DFT results

Crystal; Space group; observed; Functional; Result
tungsten dioxydibromide; Cc; -; r2SCAN+rVV10; "calculated least direct gap 1.44 eV; calculated band gap with spin-orbit coupling 1.26 eV"
Si3As4; P-43m; -; DFT-HSE06; "calculated least direct gap 1.02 eV; calculated band gap with spin-orbit coupling 0.92 eV"
Ca2HfZrN4; P2/m; -; DFT-HSE06; "calculated least direct gap 1.41 eV; calculated band gap with spin-orbit coupling 1.37 eV; calculated least direct gap with spin-orbit coupling 1.39 eV"
Li3Ca2TaS6; C2/m; -; DFT-HSE06; "calculated least direct gap 2.60 eV; calculated band gap with spin-orbit coupling 2.18 eV; calculated least direct gap with spin-orbit coupling 2.48 eV"
Cs4Rb2Zn2O5; C2/m; -; DFT-r2SCAN; calculated least direct gap 2.24 eV
Sr3SbAs; P21/c; -; DFT-HSE06; "calculated least direct gap 1.13 eV; calculated band gap with spin-orbit coupling 1.10 eV; calculated least direct gap with spin-orbit coupling 1.10 eV"
CrGeRuO6; P4_2nm; -; r2SCAN+U; calculated least direct gap 0.26 eV
Te6O11Cl2; Cmcm; -; r2SCAN+rVV10; "calculated least direct gap 3.54 eV; calculated band gap with spin-orbit coupling 3.38 eV"
barium indate; P4/mmm; Ba2In2O5 (Ima2): optical gap 2.94 eV (at an unstated temperature, by diffuse reflectance spectroscopy, on a polycrystal); DFT-HSE06; "calculated least direct gap 2.31 eV; calculated band gap with spin-orbit coupling 1.45 eV"
C10H12Cu2N10O2; P21/c; -; DFT-HSE06; calculated least direct gap 4.02 eV
spinel zinc indate; Fd-3m; -; GW (G0W0@r2SCAN); "calculated least direct gap 3.31 eV; quasiparticle weight at valence top 0.76; quasiparticle weight at conduction bottom 0.83; calculated band gap with spin-orbit coupling 3.27 eV; calculated least direct gap with spin-orbit coupling 3.31 eV"
LiAg4Cl5; P3m1; -; DFT-HSE06; "calculated least direct gap 2.50 eV; calculated band gap with spin-orbit coupling 2.45 eV"
potassium hexafluorozirconate; C2/c; -; DFT-HSE06; "calculated least direct gap 8.03 eV; calculated band gap with spin-orbit coupling 8.00 eV"
K2U2VSe6; C2/m; -; DFT-HSE06; calculated least direct gap 1.85 eV
AgBS2; P2_1; -; DFT-r2SCAN; calculated least direct gap 1.99 eV
CdBr2; R-3m; -; DFT-HSE06; "calculated least direct gap 4.06 eV; calculated band gap with spin-orbit coupling 3.89 eV; calculated least direct gap with spin-orbit coupling 3.89 eV"
KHgPdCl6; C2; -; DFT-HSE06; calculated least direct gap 2.12 eV
Sb2Se3; C2/m; "Sb2Se3 (orthorhombic, Pnma): band gap 1.2 eV (0 K, approximate); Sb2Se3 (phase not stated): smallest direct gap 1.17 eV (polycrystal, stoichiometric)"; DFT-HSE06; "calculated least direct gap 0.95 eV; calculated band gap with spin-orbit coupling 0.75 eV; calculated least direct gap with spin-orbit coupling 0.87 eV"
Cs2VTe2S; C2/m; -; DFT-HSE06; "calculated least direct gap 1.97 eV; calculated band gap with spin-orbit coupling 1.79 eV; calculated least direct gap with spin-orbit coupling 1.89 eV"
Ca2Ta2O7; C2/m; -; DFT-HSE06; "calculated least direct gap 6.44 eV; calculated band gap with spin-orbit coupling 6.24 eV; calculated least direct gap with spin-orbit coupling 6.38 eV"
Mg2HfO4; C2/m; -; GW (G0W0@r2SCAN); "calculated least direct gap 6.55 eV; quasiparticle weight at valence top 0.79; quasiparticle weight at conduction bottom 0.85; calculated band gap with spin-orbit coupling 6.55 eV; calculated least direct gap with spin-orbit coupling 6.55 eV"
Ba2Cu2IrO6; C2/m; -; r2SCAN+U; "calculated least direct gap 0.27 eV; calculated band gap with spin-orbit coupling 0.20 eV"
K2TiI2Cl4; I4/mmm; -; DFT-HSE06; "calculated least direct gap 2.47 eV; calculated band gap with spin-orbit coupling 2.28 eV; calculated least direct gap with spin-orbit coupling 2.28 eV"
TlAcF4; I4_1/amd; -; DFT-HSE06; "calculated least direct gap 5.87 eV; calculated band gap with spin-orbit coupling 5.58 eV; calculated least direct gap with spin-orbit coupling 5.70 eV"